First-principles data

formula & symmetry & theory & remark & result & measured \\
\hline
orpiment (arsenic(III) sulfide) & - & r2SCAN+rVV10 & - & formation energy from the elements -0.2 eV atom⁻¹ & formation enthalpy = -96.2 kJ/mol (orpiment, 298.15 K) \\
alpha-zirconium nitride iodide & - & DFT (r2SCAN) & - & formation energy from the elements -1.6 eV atom⁻¹ & - \\
ilmenite-type NaNbO3 & R-3 & DFT (r2SCAN) & - & crystal density 4.25 g/cm³; energy relative to competing phases -49 meV per atom; cohesive energy 5.95 eV atom⁻¹ & NaNbO3 (natroniobite): density = 4.4 g/cm³ (natural mineral, specific gravity) \\
AsCdK & No. 194 & DFT (r2SCAN) & - & crystal density 4.21 g/cm³; energy relative to competing phases 20 meV per atom; cohesive energy 2.14 eV atom⁻¹ & - \\
CuGe$_{6}$Y$_{2}$ & No. 38 & DFT (r2SCAN) & - & magnetization M 0.0 μ_B/atom & - \\
Pb2PtI6 & P-1 & r2SCAN+rVV10 & - & formation energy from the elements -0.5 eV atom⁻¹ & - \\
AgCsO & No. 139 & hybrid DFT (HSE06) & - & calculated direct gap E$_{g}$^dir 2.74 eV & - \\
HfLi$_{2}$MoO$_{4}$ & No. 119 & DFT (r2SCAN) & - & V/N 10 Å³/atom & - \\
H$_{3}$NTi$_{4}$ & No. 166 & DFT (r2SCAN) & - & magnetization M 0.0 μ_B/atom & - \\
FeO$_{8}$RbS$_{2}$ & No. 147 & DFT (r2SCAN) & - & crystal density 3.24 g/cm³; cohesive energy 4.54 eV atom⁻¹ & - \\
Ti2SiO6 & P42/mnm & DFT (r2SCAN) & - & V/N 9 Å³/atom & - \\
CsAg3Tl2P2 & R-3m & r2SCAN+rVV10 & - & bulk modulus 36 GPa & - \\
As$_{4}$Ba$_{2}$Mn$_{3}$ & No. 72 & DFT (r2SCAN) & - & calculated E$_{g}$ 0.0 eV & - \\
BrFGd & No. 160 & r2SCAN+rVV10 & the magnetic order is undecided & magnetization M 0.0 μ_B/atom & - \\
F$_{5}$MnRb & No. 83 & r2SCAN+U & - & V/N 16 Å³/atom & - \\
Tm$_2$Pt$_2$Sn & P4/mbm & DFT (PBE) & 4f moments left out & magnetization M 0.0 μ_B/atom & - \\
B$_{2}$Ni$_{2}$VW & No. 11 & DFT (PBE) & - & calculated E$_{g}$ 0.0 eV & - \\
iron dioxide & No. 162 & hybrid DFT (HSE06) & - & E$_{g}$^HSE06 1.21 eV & - \\
CrO$_{6}$Rh$_{2}$V & No. 7 & r2SCAN+U & - & crystal density 6.56 g/cm³; energy relative to competing phases 26 meV per atom & - \\
rhodium oxyhydroxide & No. 160 & r2SCAN+D4 & - & formation energy from the elements -1.0 eV atom⁻¹ & - \\
As$_{3}$Mn$_{4}$Ni$_{4}$Sn & No. 215 & DFT (r2SCAN) & - & magnetization M 1.3 μ_B/atom & - \\
NaCl-type scandium antimonide & - & r2SCAN+rVV10 & - & formation energy from the elements -1.1 eV atom⁻¹ & formation enthalpy = -224 kJ/mol (298 K, direct synthesis calorimetry) \\
Sc3Ta2N6 & C2/m & DFT (r2SCAN) & - & bulk modulus 220 GPa & - \\
Cs$_{4}$Hf$_{3}$Se$_{14}$ & No. 15 & r2SCAN+rVV10 & - & crystal density 5.42 g/cm³; energy relative to competing phases -41 meV per atom; cohesive energy 4.11 eV atom⁻¹ & - \\
O$_{7}$P$_{2}$V & No. 2 & DFT (PBE) & - & calculated E$_{g}$ 0.6 eV & - \\
Bi$_{2}$KNaSn$_{2}$ & No. 186 & DFT (r2SCAN) & - & crystal density 5.52 g/cm³; energy relative to competing phases 19 meV per atom; cohesive energy 2.46 eV atom⁻¹; total density of states (TDOS) at E$_{F}$ 0.025 per eV per atom & - \\
AuBiTe$_{2}$ & No. 156 & r2SCAN+rVV10 & - & crystal density 8.64 g/cm³; energy relative to competing phases 102 meV per atom; cohesive energy 2.93 eV atom⁻¹ & - \\
eta-uranium(VI) oxide & - & r2SCAN+rVV10 & - & crystal density 8.99 g/cm³; energy relative to competing phases -85 meV per atom; cohesive energy 6.88 eV atom⁻¹ & density = 8.85 g/cm³ (η, X-ray) \\
tetragonal sodium thiophosphate & - & hybrid DFT (HSE06) & - & calculated direct gap E$_{g}$^dir 3.38 eV & band gap = 4.05 eV (powder, UV-vis diffuse reflectance) \\
Ba4As2O & I4mm & r2SCAN+rVV10 & - & magnetization M 0.0 μ_B/atom & - \\
lithium nitridovanadate & No. 121 & hybrid DFT (HSE06) & - & calculated E$_{g}$ 3.9 eV & - \\
dimanganese boride & No. 140 & DFT (PBE) & - & crystal density 7.55 g/cm³; energy relative to competing phases 5 meV per atom; cohesive energy 5.08 eV atom⁻¹; total density of states (TDOS) at E$_{F}$ 0.60 per eV per atom & density = 7.2 g/cm³ (CuAl2 type, directly measured, not X-ray, direct density measurement) \\